{"formula": "UZr3N4", "sg": "R-3m", "xc": "DFT (r2SCAN)", "heat of formation [eV/atom]": -1.86}
{"formula": "Cs2LiLuF6", "sg": "Fm-3m", "xc": "PBE0", "calculated bandgap energy [eV]": 10.02}
{"formula": "TlIF4", "sg": "I4/mcm", "xc": "DFT (r2SCAN)", "heat of formation [eV/atom]": -1.64}
{"formula": "SrBe3O4", "sg": "P-62c", "xc": "r2SCAN+rVV10", "ρ [g cm⁻³]": 3.67, "energy relative to the most stable decomposition products [meV per atom]": -4, "E_coh [eV/atom]": 6.16}
{"formula": "HgVF6", "sg": "P-1", "xc": "r2SCAN+rVV10", "heat of formation [eV/atom]": -2.58}
{"formula": "YB12", "sg": "Fm-3m", "xc": "DFT (r2SCAN)", "atomic volume [A^3/atom]": 8.1, "lab value": "volume 8.11 Å³/atom (diffraction)"}
{"formula": "ScRhSe", "sg": "F-43m", "xc": "r2SCAN+rVV10", "K_0 [GPa]": 129}
{"formula": "Cs3KHgSe3", "sg": "P31c", "xc": "r2SCAN+rVV10", "magnetic moment per atom [μ_B/atom]": 0.00}
{"formula": "La2HgBi4", "sg": "I-4m2", "case": "spin-paired calculation", "xc": "DFT (r2SCAN)", "atomic volume [A^3/atom]": 32.4}
{"formula": "NiAuF6", "sg": "P-1", "xc": "r2SCAN+U", "remark": "the magnetic order is undecided", "magnetic moment per atom [μ_B/atom]": 0.00}
{"formula": "FeCo4", "sg": "Pnma", "xc": "DFT-PBE", "magnetic moment per atom [μ_B/atom]": 1.77, "lab value": "Fe0.2Co0.8 (alloy): saturation moment per atom 1.95 μB"}
{"formula": "RbFeBr3", "sg": "Amm2", "xc": "DFT-PBE", "atomic volume [A^3/atom]": 31.0}